DFT results

1. zincblende ZnS, +6.75% shear strain between [001] and [110]: GW (G0W0 from PBE) computed band gap 3.1 eV [expt.: unstrained ZnS (β, F-43m): band gap 3.6 eV (0 K)]
2. tetragonal Al₄Cu (#139): DFT (PBE) computed band gap 0.0 eV
3. δ′-NbN (P63/mmc): DFT (r2SCAN) computed band gap 0.0 eV [expt.: NbN (phase not stated): band gap 0 eV (a metal, no gap)]
4. cubic PtZrGe (#216), at 6 GPa: GW (G0W0 from PBEsol) computed band gap 1.6 eV
5. zinc-blende BP (F-43m), -1% uniaxial strain along [111]: DFT (PBEsol) computed band gap 1.0 eV [expt.: unstrained BP (zinc blende, F-43m): band gap 2.0 eV]
6. cubic Li₂S, at 10 GPa: DFT (PBEsol) computed band gap 3.0 eV
7. CaCN2 (R-3m), at 8 GPa: DFT (PBEsol) computed band gap 3.6 eV
8. rhombohedral SrB₂SnO₆ (#148), on the lattice of CaB2SnO6: DFT-LDA computed band gap 4.3 eV
9. Sr2NBr (R-3m): DFT (PBEsol) computed band gap 1.8 eV
10. rhombohedral RhNaO₂ (#166), on the lattice of NaCoO2: DFT (PBE) computed band gap 1.5 eV [expt.: unstrained RhNaO2 (R-3m): band gap 1.8 eV (298 K, UV-vis diffuse reflectance)]
11. NaCl-type BaTe: DFT (r2SCAN) computed band gap 2.0 eV
12. zinc-blende GaP (F-43m), at 1 GPa: DFT (r2SCAN) computed band gap 1.9 eV [expt.: GaP (F-43m) at ambient pressure: band gap 2.24 eV (300 K)]
13. wurtzite CdSe (P63mc): DFT (PBEsol) computed band gap 0.5 eV [expt.: band gap 1.74 eV (α, 298 K)]
14. SrGaGeH (P3m1), +1% biaxial strain in the (0001) plane: DFT (PBEsol) computed band gap 0.2 eV
15. trigonal ZrSiC₂ (#156), -1.2% uniaxial strain along [11-20]: DFT (r2SCAN) computed band gap 1.0 eV
16. rock-salt SrS (Fm-3m), +1.2% uniaxial strain along [111]: DFT (r2SCAN) computed band gap 2.9 eV [expt.: unstrained SrS (Fm-3m): band gap 4.1 eV (298 K)]
17. tetragonal GaBiN₂ (#115): DFT-LDA computed band gap 0.0 eV
18. antifluorite Rb₂Te (#225): PBEsol0 computed band gap 3.2 eV [expt.: Rb2Te (phase not stated): band gap 3.3 eV]
19. bromellite (BeO), at 6 GPa: HSE06@PBE computed band gap 9.8 eV [expt.: BeO (P63mc) at ambient pressure: band gap 10.6 eV]
20. cubic ordered K₀.₂₅Na₀.₇₅H (#221): GW (G0W0 from PBEsol) computed band gap 5.1 eV
21. cubic BAs (F-43m): HSE06@PBE computed band gap 1.8 eV [expt.: band gap 1.8 eV (approximate value)]
22. ZrNbC (R3m): DFT-LDA computed band gap 0.0 eV
23. L12 Ir₃Zr: DFT (PBE) computed band gap 0.0 eV
24. Cu2O (Pn-3m), +1.5% biaxial strain in the (001) plane: GW (G0W0 from LDA) computed band gap 1.3 eV [expt.: unstrained Cu2O (cuprite, Pn-3m): band gap 2.1 eV]
25. rutile SnO2 (P42/mnm): GW (G0W0 from PBE) computed band gap 2.4 eV [expt.: band gap 3.6 eV (n-type)]
26. orthorhombic AlGaInP₃ (#44): HSE06@PBE computed band gap 2.3 eV
27. γ-CuBr, at 1.5 GPa: DFT (r2SCAN) computed band gap 0.9 eV [expt.: CuBr (cubic, F-43m) at ambient pressure: band gap 2.94 eV (300 K, direct)]
28. cubic ordered Cs₀.₂₅K₀.₇₅F (#221): WC computed band gap 5.2 eV
29. diamond cubic Si (#227), at 2 GPa: GW (G0W0 from PBE) computed band gap 1.0 eV [expt.: Si (adamantine, Fd-3m) at ambient pressure: band gap 1.12 eV (300 K)]
30. rhombohedral KNbO3 (R3m), +0.5% uniaxial strain along [0001]: WC computed band gap 2.2 eV
31. tetragonal ordered Ge₀.₅Si₀.₅O₂ (#82): HSE03 computed band gap 6.4 eV
32. trigonal HfTaC₂ (#164), on the lattice of TaNbC2: DFT (PBEsol) computed band gap 0.0 eV